| crystal | symmetry | case | functional | remark | result | measured |
|---|---|---|---|---|---|---|
| ZrN | P6₃/mmc | ε_biax = -1.5% in the (0001) plane, all other strains zero | r2SCAN | - | mean density of states in a window of roughly ±0.2 eV centred on EF 0.267 states/eV per atom | - |
| Zr₂NbN₃ | P3̄m1 | - | LDA | - | mean density of states in a window of roughly ±0.2 eV centred on EF 0.366 states/eV per atom | - |
| ordered Hf₀.₅Zr₀.₂₅Ti₀.₂₅O₂ | C222 | (001) in-plane biaxial strain of +1.5% | PBEsol | - | conduction-band effective mass 0.89 m_e | - |
| Bi5GaSe4Te5 | P3m1 | - | r2SCAN | doubtful: it includes the strain energy of another functional's geometry | heat of formation -0.30 eV/atom | - |
| TaWS₂Se₂ | P6̄m2 | - | LDA | - | mean density of states in a window of roughly ±0.2 eV centred on EF 0.454 states/eV per atom | - |
| Sr₂MgReO₆ | Fm3̄m | +2.25% shear deformation between [001] and [110] | PBE | - | average distance from each atom to its closest neighbor 2.109 Å; minimum distance from Re to its nearest neighbors 1.923 Å; distance from rhenium to the furthest atom in its first coordination sphere 1.924 Å | - |
| InAlNSb | R3m | (0001) in-plane biaxial strain of +1% | LDA | - | mean density of states in a window of roughly ±0.2 eV centred on EF 0.246 states/eV per atom; avg. in-plane stress (+ = tension) 1.218 GPa | - |
| Cs₄PCl | P6̄m2 | - | PBEsol | - | volume 38.8 Å^3/atom | - |
| Zn₂HfSnO₆ | R3 | - | HSE06@PBE | - | calculated bandgap energy 4.27 eV | - |
| SnSi₂O₆ | C2 | +2% [001] uniaxial strain | PBEsol | - | distance from silicon to the furthest atom in its first coordination sphere 1.637 Å; mean strain normal to the load axis -0.470 % | - |
| Rb₂CaZnF₆ | P4/mmm | - | PBEsol | doubtful | orientationally averaged effective hole mass (harmonic average) 1.892 m_e | - |
| zinc-blende InP | - | (001) in-plane biaxial strain of +1% | PBE | without LO-TO splitting | highest optical phonon frequency at Γ 280 cm⁻¹ | unstrained InP (zincblende, F-43m): highest zone-centre phonon 308.2 cm⁻¹ (4.2 K, quoted from earlier work) |
| Ni₈CAs | P4/mmm | - | PBE | doubtful: it includes the strain energy of another functional's geometry | heat of formation 0.56 eV/atom | - |
| Mg₅Hg₂SeTe₆ | Imm2 | - | PET-MAD-S 1.6+D3(BJ) (machine-learned potential) | - | incompressibility 40 GPa | - |
| P₂Se₅ | Fdd2 | (100) in-plane biaxial strain of +1.2% | optB88-vdW | doubtful: the gap is so narrow that the bands may be inverted | conduction-band effective mass 0.67 m_e | - |
| NbMo | Pm-3m | - | SevenNet-l3i5 (machine-learned potential) | - | heat of formation -0.14 eV/atom | - |